FeV [Pm-3m, #221] | LDA | N(E) within ~0.4 eV of EF 1.457 states/eV per atom | spin polarization near EF 38.55 % | maximum spin magnetic moment on a single atom 0.776 μ_B; vs experiment: ordered moment = 1.14 μB (CsCl type, ordered, for Fe, approximate, derived from sublattice moments of 80% ordered sample)
Cd5ZnSeSTe4 [P3m1, #156], superlattice with 2/2 periodicity | r2SCAN | volume per atom 31.3 A^3/atom
B27-TiB | TPSS | N(E) within ~0.4 eV of EF 0.538 states/eV per atom
NiRh2Ta [Amm2, #38] | PBEsol | volume per atom 13.5 A^3/atom
AlB2-type NbB2 [P6/mmm] | r2SCAN+SOC | N(E) within ~0.4 eV of EF 0.332 states/eV per atom
Ni3CoSe2S2 [P-42m, #111], superlattice with 2/2 periodicity | PET-OMat-S (machine-learned potential) | arithmetic mean of the Voigt and Reuss shear moduli 14.07 GPa | Young's modulus (Voigt–Reuss–Hill average) 37.58 GPa | νH 0.336 | polycrystalline longitudinal elastic wave velocity vl 3.273 km/s | polycrystalline transverse sound velocity 1.628 km/s | ΘD (elastic) 208.0 K
Cu3Pt [R-3m, #166] | WC | N(E) within ~0.4 eV of EF 0.339 states/eV per atom
GdInAl2 [P4/mmm] | PBEsol | net spin moment 1.74 μB/atom
B2 AlCo [Pm-3m, #221] | PBEsol | a 2.823 Å | crystallographic density Dx 6.344 g cm⁻³ | mean distance to the closest neighbouring atom 2.444 Å | average distance between Co and its 8 nearest neighbours 2.444 Å; vs experiment: a = 2.863 Å (B2), density = 6.14 g/cm³ (B2, from lattice parameters)
ZnCoGe [Amm2, #38] | SCAN (remark: doubtful: it includes the strain energy of another functional's geometry) | formation energy -0.07 eV/atom
ordered Mo0.5W0.5Cr5 [Pmmm, #47], superlattice with 1/1 periodicity | BEEF-vdW | N(E) within ~0.4 eV of EF 0.791 states/eV per atom
Pb2MgCaBa2 [Pmc2_1, #26], superlattice with 1/1 periodicity | r2SCAN | electron band mass 0.28 m0
AuPtAg4 [P-3m1, #164], superlattice with 4/4 periodicity | PBEsol | N(E) within ~0.4 eV of EF 0.310 states/eV per atom
SrY2Se2S2 [P2/m], 3 + 3 superlattice | HSE06 | theoretical electronic band gap 2.26 eV
NiGe2 [Fm-3m, #225] | HSE06 | volume per atom 15.3 A^3/atom
HgZn2SeTe2 [C222] | PBEsol | volume per atom 25.1 A^3/atom
Ba2CPNBr2 [Cm, #8] | r2SCAN | average distance between Br and its 4 nearest neighbours 3.319 Å
ZnFeZr2 [P4/mmm, #123] | AM05 | formation energy -0.24 eV/atom
InZrHfMg [Pmmm, #47], superlattice with 2/2 periodicity | PET-OMAD-S (machine-learned potential) | volume per atom 20.9 A^3/atom
RuKO3 [Pm-3m, #221] | r2SCAN | a 3.874 Å | crystallographic density Dx 5.376 g cm⁻³ | mean distance to the closest neighbouring atom 2.097 Å | average distance between Ru and its 6 nearest neighbours 1.937 Å
AlNb [P4/mmm, #123] | r2SCAN | volume per atom 16.7 A^3/atom
Sn2In2AuSb [P2/c, #13], superlattice with 2/2 periodicity | PBEsol | N(E) within ~0.4 eV of EF 0.432 states/eV per atom
Ge2SeTe [Pm] | r2SCAN+rVV10 | a 6.736 Å | b-axis lattice constant 3.950 Å | unit-cell parameter c 8.361 Å | crystallographic density Dx 5.429 g cm⁻³ | mean distance to the closest neighbouring atom 2.624 Å | conventional unit cell angle β 104.7 deg
Ta4Nb2Mo3W3 [R-3m], 1 + 1 superlattice | PBEsol | volume per atom 17.2 A^3/atom
AlAg2Ba [Cmcm, #63] | r2SCAN | volume per atom 26.1 A^3/atom
ZrCrV4C2 [C2/m], 2 + 2 superlattice | SevenNet-0 (machine-learned potential) | formation energy -0.32 eV/atom
PtNiTiSc3 [P4/mmm, #123], superlattice with 1/1 periodicity | MACE-MPA-0 (machine-learned potential) | bulk modulus B 98 GPa
Ta6WIr5 [Cmmm] | PBEsol | formation energy -0.41 eV/atom
NiTi2 [I4/mmm, #139] | HSE06 | volume per atom 14.4 A^3/atom; vs experiment: NiTi2 (Fd-3m): volume = 14.94 Å³/atom (diffraction)
LuOBr, two-dimensional structure, bilayer, 180° twist, Br on top of O | mBEEF | theoretical electronic band gap 4.60 eV
MoW3 [Immm] | PET-OMat-S (machine-learned potential) | formation energy -0.01 eV/atom
NbTaZrN [P4mm, #99], superlattice with 1/1 periodicity | PBEsol | theoretical electronic band gap 0.00 eV